Simulation summary

Compound & Space group & System & Functional & Calculated band gap [eV] & measured \\
\hline
BaS3 & Cmcm & - & GGA-PBEsol & 0.80 & BaS3 (P-421m): band gap = 2.51 eV (nanostructure, diffuse reflectance) \\
trigonal PdAuNiSn$_{2}$ & P3m1 & +0.5% biaxial strain parallel to (10-10) & GGA-PBEsol & 0.00 & - \\
monoclinic SrPbCdO$_{2}$ICl & Cm & - & HISS+SOC & 3.69 & - \\
cubic LiGaC & F-43m & - & HSE06 & 1.67 & - \\
orthorhombic GeSiO$_{4}$ & Cmmm & - & B1WC & 4.92 & - \\
hexagonal NaBeAs & P6$_{3}$/mmc & - & HSE06 & 2.01 & - \\
orthorhombic zinc metagermanate & Amm2 & +2.4% strain along the [010] axis, no transverse cell relaxation & HSE06 & 3.30 & - \\
tetragonal Ag$_{2}$InAuSn$_{2}$ & P-4m2 & - & HISS & 0.00 & - \\
Zn2Ga2S5 & P-3m1 & - & r²SCAN+rVV10 & 1.46 & - \\
rhombohedral Mg$_{3}$Zn$_{2}$O$_{5}$ & R-3m & - & GW (G₀W₀@r²SCAN) & 5.28 & - \\
orthorhombic ScGa$_{2}$AlN$_{4}$ & Amm2 & +1.5% strain along the [100] axis, no transverse cell relaxation & HSE06 & 3.53 & - \\
orthorhombic Rb$_{3}$NbO$_{4}$ & Imm2 & - & HSE06 & 4.44 & - \\